DFT results

## Cd2SSe (space group C2)
SCAN results
remark: doubtful: it includes the strain energy of another functional's geometry
formation enthalpy: -0.7 eV/atom

## Cs2Zn3ZrF12 (space group R-3m), +3.6% biaxial strain in the (0001) plane
DFT-r2SCAN results
calculated band-gap energy: 4.4 eV

## HT-LCO
HSE03 results
calculated minimum direct band gap: 3.991 eV

## NbTa₅ (space group #10), (001) biaxial strain, ε = +0.5%
DFT-PBEsol results
density of states N(E) averaged over approximately E_F ± 0.2 eV: 1.316 states/eV per atom
total energy per atom referenced to zero strain: 0.790 meV atom⁻¹
average in-plane stress (σ_xx + σ_yy)/2 (tensile > 0): 1.382 GPa

## Ti2Se3Te (space group P3m1), on the lattice of Mo2Se3Te
rev-vdW-DF2 results
density of states N(E) averaged over approximately E_F ± 0.2 eV: 0.621 states/eV per atom

## Al₂MgCSi (space group #156), at 3 gigapascals
TPSS results
density of states N(E) averaged over approximately E_F ± 0.2 eV: 0.177 states/eV per atom

## BaHgF4 (space group R-3m)
DFT-PBEsol results
average volume per atom: 17 Å³/atom

## zinc-blende aluminum antimonide
DFT-PBE results
cell parameter a: 6.232 Å
mass density: 4.082 g cm⁻³
avg. NN distance r_NN: 2.699 Å
minimum pair distance r_min around Al sites: 2.699 Å
lab value: a = 6.136 Å (zincblende, 298 K), density 4.26 g/cm³ (cubic, 298 K)

## rhombohedral cadmium metastannate, +2.4% axial strain in the [0001] direction
HSE06@PBE results
calculated minimum direct band gap: 2.697 eV
lab value: unstrained CdSnO3 (ilmenite, R-3): band gap 3.07 eV

## Zr₂SrBaO₆ (space group #38)
DFT (LDA) results
remark: doubtful: it includes the strain energy of another functional's geometry
formation enthalpy: -3.7 eV/atom

## tetrataenite (FeNi), +1.6% axial strain in the [001] direction
DFT-PBEsol results
cell parameter a: 2.453 Å
unit-cell parameter c: 3.590 Å
mass density: 8.803 g cm⁻³
avg. NN distance r_NN: 2.453 Å
minimum first-shell distance around Fe: 2.453 Å
longest Fe bond length in the first coordination shell: 2.496 Å
lab value: unstrained FeNi (P4/mmm): a = 2.533, c = 3.582 Å (diffraction); unstrained FeNi (tetrataenite, P4/mmm): density 8.28 g/cm³

## SnCu₂GeO₆ (space group #146)
DFT-PBE results
average volume per atom: 11 Å³/atom

## Hf₂LaNaO₆ (space group #123)
DFT-r2SCAN results
calculated minimum direct band gap: 4.367 eV

## B₂NAs (space group #160), same cell size and shape as B₂NP
PW91 results
density of states N(E) averaged over approximately E_F ± 0.2 eV: 0.049 states/eV per atom

## ordered Hf₀.₈Ti₀.₂Se₂, 2D form, biaxial in-plane strain ε = +2%
PET-OMAD-S (machine-learned potential) results
total energy per atom referenced to zero strain: 6.487 meV atom⁻¹
average in-plane stress (tensile positive): 1.301 N/m

## yttrium tantalate (space group #115)
PBE0@PBE results
calculated minimum direct band gap: 5.372 eV
lab value: YTaO4 (C2/c): band gap 5.0 eV (transmittance)

## ordered Hf₀.₅Zr₀.₅N (space group #187), (0001) biaxial strain, ε = -1.6%
TPSS results
remark: doubtful
average Fermi velocity: 5.055 10⁵ m/s

## GeBiSbS4, sheet, +0.5% biaxial strain in its plane
DFT-PBE results
calculated band-gap energy: 0.7 eV

## Ag₃Li (space group #194), (0001) biaxial strain, ε = +3%
PBE+D3(BJ)-ATM results
density of states at the Fermi energy: 0.296 states/eV per atom
total energy per atom referenced to zero strain: 10.91 meV atom⁻¹
average in-plane stress (σ_xx + σ_yy)/2 (tensile > 0): 3.492 GPa

## silicon (space group #12), (001) biaxial strain, ε = -0.8%
DFT-PBEsol results
remark: without LO-TO splitting
ω_max(Γ): 536 cm-1
lab value: unstrained Si (diamond, Fd-3m): highest zone-centre phonon 519.5 cm⁻¹ (Raman)

## Pt (space group Fm-3m)
DFT-PBE results
incompressibility: 249 GPa
lab value: bulk modulus 278 GPa (compressibility)

## zinc silicate-II, (001) biaxial strain, ε = -1%
DFT-PBEsol results
total energy per atom referenced to zero strain: 0.724 meV atom⁻¹
average in-plane stress (σ_xx + σ_yy)/2 (tensile > 0): -1.091 GPa

## NaInO (space group #123)
PET-OMAD-S (machine-learned potential) results
average volume per atom: 17 Å³/atom

## NaSc2AgO4 (space group C2/m)
SevenNet-0 (machine-learned potential) results
remark: without LO-TO splitting
ω_max(Γ): 514 cm-1